First-principles data

formula, symmetry, case, method, result, measured
Ti3CN2, Immm, -2.4% biaxial strain in the (001) plane, DFT-PBE, unit-cell parameter a 2.950 Å; lattice parameter b 4.167 Å; cell parameter along the c axis 9.217 Å; density 5.382 g/cc; mean nearest-neighbour distance 2.084 Å; minimum first-shell coordination distance d_min of Ti 2.083 Å, -
nickel(II) tungstate, P2/c, -, DFT-PBEsol, volume per atom 10 Å³ per atom, volume = 10.65 Å³/atom (diffraction)